## trigonal In3Al2GaAs3Sb3 [P31m]
GAM results
volume per atom: 31 Å³/atom

## triclinic MnI4 [P-1]
SOGGA11 results
remark: doubtful: the moment doesn't fit the electron count, so bands are partly filled on this k-mesh
highest spin magnetic moment among all atomic sites: 3.105 Bohr magnetons

## Y10Sn3As3 [P-62m], neutral As-on-Sn antisite, 32-atom cell, from the pure elements
SOGGA11 results
remark: doubtful: it includes the strain energy of another functional's geometry
formation energy E_f: -1.2 eV

## orthorhombic ordered Sb2Se0.5Te2.5 [Imm2], (100) face, 8.7 Å thin film
AM05 results
density of states within about 0.2 eV of the Fermi energy: 0.375 states/eV per atom

## trigonal Au3Ag5In4 [P3m1], In_Ag^0 center (next to 12 Ag), 48-atom cell, chemical potentials of the pure elements
SevenNet-0 (machine-learned potential) results
formation energy E_f: -0.5 eV

## orthorhombic Pb4CdS5 [Immm], (100) face, 8.2 Å thin film
DFT (r2SCAN) results
theoretical VBM–CBM gap: 1.7 eV

## triclinic In2B2As3Sb [P1]
DFT (r2SCAN) results
volume per atom: 21 Å³/atom

## CsAuTe2Se [C2/c]
EV93 results
remark: doubtful
average high-frequency dielectric constant: 7.181
long-wavelength refractive index n_∞ averaged over polarisation directions: 2.680

## rhombohedral Ni2CuAl5 [R3m]
HSE03 results
theoretical VBM–CBM gap: 0.0 eV

## cubic PdAgZn2 [Fm-3m], Cu_Pd center, on 1 of 8 sublattice sites
r2SCAN+SOC results
density of states within about 0.4 eV of the Fermi energy: 0.280 states/eV per atom

## monoclinic Cu2CdSnSSe3 [Cm], As_Se center (site 2 of 2), on 1 of 12 sublattice sites
r2SCAN+SOC results
remark: doubtful: it includes the strain energy of another functional's geometry
energy of substitution: 1.1 eV

## tetragonal Ta2Si [I4/mcm]
rMS-RPBEl results
density of states within about 0.4 eV of the Fermi energy: 0.578 states/eV per atom

## AsSeCl, Se_Cl^0 center in a sheet, supercell of 36 atoms
DFT-PBEsol results
remark: doubtful
work function: 5.9 eV

## hexagonal YH3O3 [P63/m], (0001) surface, 5.2 Å film
hybrid DFT (HSE06) results
theoretical VBM–CBM gap: 5.4 eV

## monoclinic ordered Sn0.25Ge0.75Se0.75Te0.25 [Cm]
DFT (r2SCAN) results
remark: doubtful
electron band mass: 0.24 m0

## tetragonal AcZnPO [P4/nmm], (100) face, 14.3 Å thin film
HISS results
theoretical lowest direct band-gap energy E_dir: 1.987 eV

## tetragonal BeHgS2 [P-4m2], Ga_Be center, on 1 of 8 sublattice sites
vdW-DF3-opt2 results
remark: doubtful: it includes the strain energy of another functional's geometry
energy of substitution: 1.6 eV

## trigonal ordered Hf0.8Zr0.2Se1.2Te0.8 [P3m1], As_Te center (site 2 of 4), on 1 of 12 sublattice sites
SCAN+rVV10 results
remark: doubtful: it includes the strain energy of another functional's geometry
energy of substitution: 1.0 eV

## trigonal Ba3Zr2TiO9 [P-3m1], Gd_Ba center (site 2 of 2), on 1 of 9 sublattice sites
DFT-PBEsol results
remark: doubtful
total magnetic moment per cell: 6.288 Bohr magnetons
highest spin magnetic moment among all atomic sites: 6.748 Bohr magnetons

## orthorhombic ordered Ta0.5Nb0.5Rh3Co3Al [Imm2]
MACE-MPA-0 (machine-learned potential) results
enthalpy of formation: -0.3 eV per atom

## Rb2MgHF3, thin film exposing the (100) face, approximately 10 Å in thickness, {100}-oriented with respect to the parent tetragonal axes
SOGGA results
E_vac − E_VBM: 4.5 eV

## zinc-blende InAs [F-43m], Hf substituting for In, 1 in 27
optB88-vdW results
remark: doubtful: it includes the strain energy of another functional's geometry
energy of substitution: -0.3 eV

## rhombohedral Au2Cu3InSn6 [R-3], Au_Cu^0 center (next to 1 Au, 1 In and 6 Sn), supercell of 24 atoms
optPBE-vdW results
density of states within about 0.4 eV of the Fermi energy: 0.382 states/eV per atom

## tetragonal LaCoBN [P4/nmm]
HSEsol+SOC results
theoretical VBM–CBM gap: 0.0 eV

## rhombohedral TiTaCo3Cu [R3m], W_Ti center, on 1 of 4 sublattice sites
DFT (LDA) results
density of states within about 0.4 eV of the Fermi energy: 1.320 states/eV per atom

## rhombohedral BaRh2Zn [R-3m]
MACE-MPA-0 (machine-learned potential) results
enthalpy of formation: -0.3 eV per atom

## trigonal GaGeO3 [P-31m], Sn_Ga center, doped with 25% tin
DFT (r2SCAN) results
a-axis lattice constant: 5.072 Å
unit cell dimension c: 6.071 Å
⟨d_NN⟩ (dopant site, 6-fold coordination): 2.077 Å
relative change in volume per atom: 8.118 %

## monoclinic RbCaBrI2 [P2_1/m], Se_Br center, on 1 of 6 sublattice sites
hybrid DFT (HSE06) results
remark: doubtful: the result may have an error that comes from the set-up or the analysis
highest spin magnetic moment among all atomic sites: 0.694 Bohr magnetons

## trigonal Mg3Pd4Al2 [P-3m1]
DFT (r2SCAN) results
a-axis lattice constant: 4.370 Å
unit cell dimension c: 8.376 Å

## cubic Co2FeSi [Fm-3m]
optB86b-vdW results
density of states within about 0.4 eV of the Fermi energy: 1.181 states/eV per atom
spin polarization around the Fermi energy: -67.81 %
highest spin magnetic moment among all atomic sites: 2.692 Bohr magnetons
lab value: ordered moment = 2.6 μB (L2_1 full Heusler, for Fe, 300 K, XMCD at L2)

## hexagonal ordered In0.5Ga0.5Se0.5Te0.5 [P6_3mc], Cd_In center, on 1 of 8 sublattice sites
HSE06+D3(BJ) results
remark: doubtful
total magnetic moment per cell: 0.500 Bohr magnetons
highest spin magnetic moment among all atomic sites: 0.065 Bohr magnetons

## karrooite (MgTi2O5), Cd_Ti center, on 1 of 12 sublattice sites
DFT-PBEsol results
total magnetic moment per cell: 2 Bohr magnetons
highest spin magnetic moment among all atomic sites: 0.349 Bohr magnetons